{"compound": "CaNiCuSi2", "space_group": "I-4m2", "method": "DFT-LDA", "density of states N(E) averaged over approximately E_F ± 0.2 eV [states/eV per atom]": 0.483}
{"compound": "Fe6Pt4NiPd", "space_group": "I4/mmm", "method": "EAM (force field)", "v_t (polycrystal) [km s⁻¹]": 1.937, "θ_D from the mean sound velocity [K]": 278.6}
{"compound": "BaPdLiIn", "space_group": "R3m", "method": "PET-MAD-S 1.6 (machine-learned potential)", "heat of formation [eV per atom]": -0.52}
{"compound": "Mn2C", "space_group": "Pnnm", "method": "r²SCAN+rVV10", "density of states N(E) averaged over approximately E_F ± 0.2 eV [states/eV per atom]": 0.444, "spin polarization ratio near the Fermi energy [%]": -13.93, "maximum site-projected spin moment [μ_B]": 2.638}
{"compound": "AgSeO3", "space_group": "P2_1/m", "system": "(001)-plane biaxial strain: +4.5%, cell clamped out of plane", "method": "DFT (PBEsol)", "remark": "without LO-TO splitting", "highest Γ-point phonon frequency [cm-1]": 793}
{"compound": "InAuSb2", "space_group": "P-4m2", "method": "hybrid DFT (HSE06)", "calculated energy band gap [eV]": 0.00}
{"compound": "omega-titanium", "system": "-0.75% [0001] uniaxial strain", "method": "PET-MAD-S 1.6 (machine-learned potential)", "energy difference ΔE with respect to the unstrained lattice [meV per atom]": 0.572, "tension-positive uniaxial stress [GPa]": -1.491}
{"compound": "Sr2AgCuAs2", "space_group": "P-6m2", "method": "SevenNet-0 (machine-learned potential)", "Voigt–Reuss–Hill shear modulus [GPa]": 20.75, "E_VRH [GPa]": 54.98, "elastic stiffness coefficient c11 [GPa]": 96.80, "elastic stiffness coefficient c12 [GPa]": 56.32, "elastic stiffness coefficient c13 [GPa]": 30.89, "elastic stiffness coefficient c33 [GPa]": 63.39}
{"compound": "MgSm2Y", "space_group": "P4mm", "method": "SevenNet-l3i5 (machine-learned potential)", "heat of formation [eV per atom]": -0.05}
{"compound": "Mn2Co3Al", "space_group": "Cmmm", "system": "biaxially strained by +0.75% in the (100) plane", "method": "r²SCAN+rVV10", "magnetization M [Bohr magnetons per atom]": 1.35}
{"compound": "ordered Ba0.5Sr0.5Te", "space_group": "P4/mmm", "method": "DFT (r2SCAN)", "remark": "without LO-TO splitting", "highest Γ-point phonon frequency [cm-1]": 118}
{"compound": "ordered LaHg0.75Zn0.25", "space_group": "P4/mmm", "system": "under 8 GPa", "method": "hybrid DFT (HSE06)", "density of states N(E) averaged over approximately E_F ± 0.2 eV [states/eV per atom]": 0.760}
{"compound": "Sc2HfO5", "space_group": "C2/c", "method": "DFT (PBEsol)", "remark": "without LO-TO splitting", "highest Γ-point phonon frequency [cm-1]": 735}
{"compound": "LaPt4Zn", "space_group": "F-43m", "method": "N12", "density of states N(E) averaged over approximately E_F ± 0.2 eV [states/eV per atom]": 0.370}
{"compound": "GaAl5N5P", "space_group": "R3", "method": "DFT (PBEsol)", "remark": "without LO-TO splitting", "highest Γ-point phonon frequency [cm-1]": 699}
{"compound": "HfTaAl4", "space_group": "F-43m", "system": "lattice parameters set to HfZrAl4 values", "method": "DFT (r2SCAN)", "resistivity ρ at 300 K [μΩ cm]": 25.8}
{"compound": "Mo3Cu", "space_group": "P2/m", "method": "HSE12s", "calculated energy band gap [eV]": 0.00}
{"compound": "CdAl2SeTe3", "space_group": "P1", "system": "+3% [010] uniaxial strain", "method": "DFT (r2SCAN)", "calculated direct gap E_g,dir [eV]": 2.071}
{"compound": "B2 CoGa", "space_group": "Pm-3m", "system": "+2% biaxial strain in the (111) plane", "experiment": "unstrained CoGa (Pm-3m): volume 11.92 Å³/atom (diffraction)", "method": "hybrid DFT (HSE06)", "V/N [Å3/atom]": 11.7}
{"compound": "MoIr5", "space_group": "Cmmm", "method": "DFT (r2SCAN)", "volumetric mass density [g cm⁻³]": 20.36, "average nearest-neighbor distance [Å]": 2.689, "a-axis length [Å]": 3.859, "b [Å]": 11.54, "c [Å]": 3.874, "average nearest-neighbor distance at the 12-coordinate Mo site [Å]": 2.710}
{"compound": "SrOs2O6", "space_group": "P-31m", "system": "biaxially strained by +0.5% in the (0001) plane", "method": "SevenNet-l3i5 (machine-learned potential)", "remark": "without LO-TO splitting", "highest Γ-point phonon frequency [cm-1]": 639}
{"compound": "Cs2HgGeS4", "space_group": "C2", "method": "TPSSh", "calculated energy band gap [eV]": 2.98}
{"compound": "Ti2NP", "space_group": "R3m", "method": "hybrid DFT (HSE06)", "heat of formation [eV per atom]": -1.51}
{"compound": "CdHg3ZnTe5", "space_group": "R3m", "method": "DFT (r2SCAN)", "heat of formation [eV per atom]": -0.33}